Computed values

Measurements on LiH (Fm-3m) at ambient pressure find a highest zone-centre phonon of 590.4 cm⁻¹ (zone-centre TO phonon). According to LDA, B1 lithium hydride (at 10 GPa) (remark: without LO-TO splitting) has a highest phonon wavenumber at q = 0 (without LO–TO splitting) of 830 1/cm. According to LDA, D022 titanium trialuminide (space group I4/mmm) (+1.5% biaxial strain in the (001) plane, other dimensions held) (remark: without LO-TO splitting) has a highest phonon wavenumber at q = 0 (without LO–TO splitting) of 332 1/cm. When BeTe (F-43m) is measured, the highest zone-centre phonon is 461 cm⁻¹ (film, Raman scattering). At the LDA level, B3 beryllium telluride (remark: without LO-TO splitting) shows a highest phonon wavenumber at q = 0 (without LO–TO splitting) of 488 1/cm. In the lab, AgCl (Fm-3m) shows a highest zone-centre phonon of 119 cm⁻¹ (25 K, far-infrared reflection). At the PBEsol level, rock-salt silver chloride (remark: without LO-TO splitting) shows a highest phonon wavenumber at q = 0 (without LO–TO splitting) of 117 1/cm. According to SevenNet-0 (machine-learned potential), tetragonal AlNiCoTa (space group P4mm) (remark: without LO-TO splitting) has a highest phonon wavenumber at q = 0 (without LO–TO splitting) of 280 1/cm. According to PET-OMat-S (machine-learned potential), hexagonal Sn3Ag (space group P-6m2) (remark: without LO-TO splitting) has a highest phonon wavenumber at q = 0 (without LO–TO splitting) of 133 1/cm. Measurements on CaS (Fm-3m) find a highest zone-centre phonon of 229 cm⁻¹ (single crystal, infrared reflection). According to PBE, NaCl-type calcium sulfide (remark: without LO-TO splitting) has a highest phonon wavenumber at q = 0 (without LO–TO splitting) of 217 1/cm. At the PET-OMat-S (machine-learned potential) level, PtSnO2 (space group R-3m) (remark: without LO-TO splitting) shows a highest phonon wavenumber at q = 0 (without LO–TO splitting) of 477 1/cm. According to PET-OMAD-S (machine-learned potential), Al2S3 (space group R-3c) (remark: without LO-TO splitting) has a highest phonon wavenumber at q = 0 (without LO–TO splitting) of 405 1/cm. According to PET-MAD-S 1.6 (machine-learned potential), Pb2MgSe2Te (space group I4/mmm) (remark: without LO-TO splitting) has a highest phonon wavenumber at q = 0 (without LO–TO splitting) of 170 1/cm. At the PBEsol level, cubic AlMoNbTi (space group F-43m) (remark: without LO-TO splitting) shows a highest phonon wavenumber at q = 0 (without LO–TO splitting) of 331 1/cm. According to PET-OMAD-S (machine-learned potential), orthorhombic Pd2Ta (space group Immm) (remark: without LO-TO splitting) has a highest phonon wavenumber at q = 0 (without LO–TO splitting) of 205 1/cm. At the PBEsol level, hexagonal SnSrGe (space group P-6m2) (remark: without LO-TO splitting) shows a highest phonon wavenumber at q = 0 (without LO–TO splitting) of 181 1/cm. Experiment gives unstrained BP (zinc blende, F-43m) a highest zone-centre phonon of 794 cm⁻¹ (300 K, Raman scattering). According to GFN1-xTB (tight binding), wurtzite boron phosphide (+2% biaxial strain in the (0001) plane, other dimensions held) (remark: without LO-TO splitting) has a highest phonon wavenumber at q = 0 (without LO–TO splitting) of 764 1/cm. According to PBEsol, trigonal PbAs2O6 (space group P-31m) (remark: without LO-TO splitting) has a highest phonon wavenumber at q = 0 (without LO–TO splitting) of 713 1/cm. According to PBEsol, tetragonal AlAgTi2 (space group I4/mmm) (remark: without LO-TO splitting) has a highest phonon wavenumber at q = 0 (without LO–TO splitting) of 325 1/cm. According to PBEsol, Sc2InN3 (space group I4/mmm) (remark: without LO-TO splitting) has a highest phonon wavenumber at q = 0 (without LO–TO splitting) of 572 1/cm. According to PBEsol, tetragonal Al3Mo2 (space group I4/mmm) (remark: without LO-TO splitting) has a highest phonon wavenumber at q = 0 (without LO–TO splitting) of 345 1/cm. According to PBEsol, VFeBi (space group F-43m) (remark: without LO-TO splitting) has a highest phonon wavenumber at q = 0 (without LO–TO splitting) of 255 1/cm. At the PBEsol level, trigonal magnesium antimonide (space group P-3m1) (remark: without LO-TO splitting) shows a highest phonon wavenumber at q = 0 (without LO–TO splitting) of 246 1/cm. According to PET-OMAD-S (machine-learned potential), B2 InY (space group Pm-3m) (remark: without LO-TO splitting) has a highest phonon wavenumber at q = 0 (without LO–TO splitting) of 134 1/cm. According to PET-OMAD-S (machine-learned potential), cubic ordered Ta0.5Nb0.5W (space group F-43m) (remark: without LO-TO splitting) has a highest phonon wavenumber at q = 0 (without LO–TO splitting) of 228 1/cm. According to SevenNet-0 (machine-learned potential), trigonal Hf2CP (space group P-3m1) (remark: without LO-TO splitting) has a highest phonon wavenumber at q = 0 (without LO–TO splitting) of 501 1/cm. At the PET-OMAD-S (machine-learned potential) level, Ga2AlAs3 (space group I-4m2) (remark: without LO-TO splitting) shows a highest phonon wavenumber at q = 0 (without LO–TO splitting) of 364 1/cm. According to PBEsol, trigonal Hf2N2S (space group P-3m1) (at 6 GPa) (remark: without LO-TO splitting) has a highest phonon wavenumber at q = 0 (without LO–TO splitting) of 653 1/cm. Measurements on IrO2 (P42/mnm) find a highest zone-centre phonon of 752 cm⁻¹ (rutile, A1g, highest of Raman-active modes only, Raman scattering). According to PBEsol, rutile iridium oxide (remark: without LO-TO splitting) has a highest phonon wavenumber at q = 0 (without LO–TO splitting) of 758 1/cm. At the PBEsol level, tetragonal ordered Hf0.25Zr0.75N (space group I4/mmm) (remark: without LO-TO splitting) shows a highest phonon wavenumber at q = 0 (without LO–TO splitting) of 511 1/cm. Experiment gives BaS (Fm-3m) at ambient pressure a highest zone-centre phonon of 150 cm⁻¹ (infrared reflection TO mode). According to PBEsol, NaCl-type barium sulfide (at 6 GPa) (remark: without LO-TO splitting) has a highest phonon wavenumber at q = 0 (without LO–TO splitting) of 181 1/cm. At the PBEsol level, trigonal Be2CaAs2 (space group P-3m1) (remark: without LO-TO splitting) shows a highest phonon wavenumber at q = 0 (without LO–TO splitting) of 469 1/cm. According to PET-OMAD-S (machine-learned potential), rhombohedral PtCdF6 (space group R-3) (remark: without LO-TO splitting) has a highest phonon wavenumber at q = 0 (without LO–TO splitting) of 594 1/cm. As measured, CaSi (Cmcm) has a highest zone-centre phonon of 355.9 cm⁻¹ (film, micro-Raman at room temperature). At the PET-OMAD-S (machine-learned potential) level, CrB-type CaSi (space group Cmcm) (+1.6% biaxial strain in the (001) plane, other dimensions held) (remark: without LO-TO splitting) shows a highest phonon wavenumber at q = 0 (without LO–TO splitting) of 374 1/cm. According to SevenNet-l3i5 (machine-learned potential), cubic PtZrGe (space group F-43m) (-3% uniaxial strain along [110], other dimensions held) (remark: without LO-TO splitting) has a highest phonon wavenumber at q = 0 (without LO–TO splitting) of 200 1/cm.